DFT results

DFT (LDA) run on SnCl2 [C2/m], +1.2% biaxial strain in the (100) plane (remark: without LO-TO splitting) finished: highest optical phonon frequency at Γ = 237 cm^-1
DFT-r2SCAN run on cristobalite silicon dioxide [#92] (remark: without LO-TO splitting) finished: highest optical phonon frequency at Γ = 1199 cm^-1; vs observed: highest zone-centre phonon = 1196 cm⁻¹ (powder, infrared spectroscopy)
DFT-PBEsol run on Si1 Ti1 Zr1 [#129] (remark: without LO-TO splitting) finished: highest optical phonon frequency at Γ = 357 cm^-1
MACE-MPA-0 (machine-learned potential) run on SrZn3Ga [I4mm] (remark: without LO-TO splitting) finished: highest optical phonon frequency at Γ = 147 cm^-1
DFT (LDA) run on Cl1 H1 S1 Tl2 [#99] (remark: without LO-TO splitting) finished: highest optical phonon frequency at Γ = 2439 cm^-1
DFT-r2SCAN run on Hf2 Mg3 Pd6 Zr1 [#71] (remark: without LO-TO splitting) finished: highest optical phonon frequency at Γ = 271 cm^-1
DFT-PBEsol run on O12 Sc5 W1 Y1 [#1], -2% isotropic strain within the (001) plane (remark: without LO-TO splitting) finished: highest optical phonon frequency at Γ = 836 cm^-1
DFT-r2SCAN run on Mo1 Ta7 [#65] (remark: without LO-TO splitting) finished: highest optical phonon frequency at Γ = 199 cm^-1
DFT-PBEsol run on La1 Pt1 Si1 [#109], -1.5% biaxial (001) strain at constant perpendicular cell length (remark: without LO-TO splitting) finished: highest optical phonon frequency at Γ = 358 cm^-1
HSEsol run on In3RhGa2 [Immm] (remark: without LO-TO splitting) finished: highest optical phonon frequency at Γ = 209 cm^-1
DFT-PBEsol run on Br6 Pb1 Rb1 Tl1 [#149], +1.5% isotropic strain within the (11-20) plane (remark: without LO-TO splitting) finished: highest optical phonon frequency at Γ = 146 cm^-1
DFT-PBEsol run on RuCoPbO6 [P312], at 2 GPa (remark: without LO-TO splitting) finished: highest optical phonon frequency at Γ = 663 cm^-1
DFT-PBEsol run on Si1 Ti1 Zn2 [#123] (remark: without LO-TO splitting) finished: highest optical phonon frequency at Γ = 341 cm^-1
MACE-MPA-0 (machine-learned potential) run on H1 I1 O1 Sr1 [#186] (remark: without LO-TO splitting) finished: highest optical phonon frequency at Γ = 3591 cm^-1
DFT-PBEsol run on Au2 B1 [#58] (remark: without LO-TO splitting) finished: highest optical phonon frequency at Γ = 545 cm^-1
PET-OMat-S (machine-learned potential) run on ordered NaMgP0.5Sb0.5 [#99] (remark: without LO-TO splitting) finished: highest optical phonon frequency at Γ = 312 cm^-1